- B2 CdO, at 12 GPa: M06-SX V/N 11.4 Å³/atom [observed: CdO (Fm-3m) at ambient pressure: volume 12.94 Å³/atom (diffraction)]
- CaTiN2 [I4_1/amd, No. 141]: r2SCAN V/N 11.8 Å³/atom [observed: CaTiN2 (Pmmn): volume 13.41 Å³/atom (293 K, diffraction)]
- C6H3Br3 [C2/c, No. 15]: HSE06+D3 V/N 17.0 Å³/atom
- NbV2Se4Te2 [P3m1], spins ferromagnetic: rev-vdW-DF2 V/N 22.8 Å³/atom
- Zn3HgSe4 [Fmm2, No. 42], Aem2 order: Stillinger-Weber (force field) V/N 24.0 Å³/atom
- CsSrCaO6Cl [R3]: PBEsol V/N 15.2 Å³/atom
- LaTaO4 [Pbca, No. 61], +1.2% biaxial strain in the (001) plane: PET-OMAD-S (machine-learned potential) (remark: doubtful) V/N 14.2 Å³/atom [observed: unstrained LaTaO4 (Pbca): volume 13.66 Å³/atom (diffraction)]
- La2Co2NiPt [Pmma, No. 51], Pmma order with 100% unlike pairs: PBEsol V/N 19.2 Å³/atom
- Ga2Al4N3As3 [P3m1]: PET-OMat-S (machine-learned potential) V/N 16.6 Å³/atom
- V3GaN [Cmcm]: PBEsol V/N 11.6 Å³/atom
- C2H9N11O8 [C2/c, No. 15], at 2 GPa: PET-OMAD-S+D3(BJ) (machine-learned potential) V/N 8.3 Å³/atom [observed: C2H9N11O8 (C2/c) at ambient pressure: volume 9.18 Å³/atom (100 K, diffraction)]
- TiNb4 [C2/m, No. 12], -0.8% uniaxial strain along [100]: r2SCAN V/N 17.8 Å³/atom
- Mg2CuGaSe4 [Fmm2, No. 42]: r2SCAN V/N 24.0 Å³/atom
- Pb2Sn2MgCdSe6 [C2, No. 5]: PBEsol V/N 25.4 Å³/atom
- SiO2 [P1, No. 1]: PET-OMat-S+D3(BJ) (machine-learned potential) V/N 17.2 Å³/atom [observed: volume 14.74 Å³/atom (diffraction)]
- Hf2Ir2Co2GaAl [P-4m2, No. 115], -2.4% biaxial strain in the (001) plane: MACE-MPA-0 (machine-learned potential) V/N 14.8 Å³/atom